{"compound": "Ni3Sn4", "space_group": "C2/m", "system": "-1.2% uniaxial strain along [100]", "method": "HSE06", "theoretical Eg [eV]": 0.00, "observed": "unstrained Ni3Sn4 (C2/m): band gap = 0 eV (metallic, no gap)"}
{"compound": "O12 Os1 Sb6", "space_group": "R3̄", "method": "rev-vdW-DF2", "remark": "doubtful: two programs disagree under rev-vdW-DF2", "V/N [Å³/atom]": 14.8}
{"compound": "Ca1 O6 W2", "space_group": "P3̄1m", "method": "r2SCAN", "optical reflectivity at a wavelength of 589 nm [%]": 7.056, "n at 589 nm": 1.723, "optical constant k at λ = 589 nm": 0.008, "n at 193 nm": 1.689, "optical constant k at λ = 193 nm": 0.704}
{"compound": "BaCaAg2As2", "space_group": "P-3m1", "system": "+1.5% uniaxial strain along [11-20]", "method": "r2SCAN0", "theoretical minimum direct band gap [eV]": 1.348}
{"compound": "Ag1 Bi1 Cu1 K4 Sb1", "space_group": "Cm", "system": "ε_[001] = +1%, uniaxial", "method": "r2SCAN", "electron band mass [mₑ]": 0.33}
{"compound": "Ge1 Mg6 O8", "space_group": "Fm3̄m", "system": "+1.6% biaxial strain in (001), no Poisson relaxation", "method": "PBEsol", "strain energy per atom [meV atom⁻¹]": 4.863, "half-trace of the in-plane stress tensor (compression negative) [GPa]": 5.024}
{"compound": "Mn2 Pb1 Si1 Y1", "space_group": "I4mm", "method": "PBEsol", "remark": "not the ground state", "V/N [Å³/atom]": 18.0}
{"compound": "Lu2 O6 Pt1 Zn1", "space_group": "C2/m", "method": "HSE06", "theoretical Eg [eV]": 3.57}
{"compound": "rhodium silicide (RhSi)", "space_group": "C2/m", "method": "PBEsol", "optical reflectivity at a wavelength of 589 nm [%]": 48.43, "n at 589 nm": 4.180, "optical constant k at λ = 589 nm": 2.364, "n at 193 nm": 2.440, "optical constant k at λ = 193 nm": 2.247}
{"compound": "O3 Sn1 Ta1", "space_group": "C2", "method": "r2SCAN", "V/N [Å³/atom]": 16.8, "observed": "O3 Sn1 Ta1 (Pm-3m): volume = 11.68 Å³/atom (diffraction)"}
{"compound": "BaGaBO4", "space_group": "Pnma", "method": "revTPSS", "theoretical minimum direct band gap [eV]": 3.863}
{"compound": "O1 Sc3", "space_group": "P6₃22", "method": "MS0", "V/N [Å³/atom]": 18.3}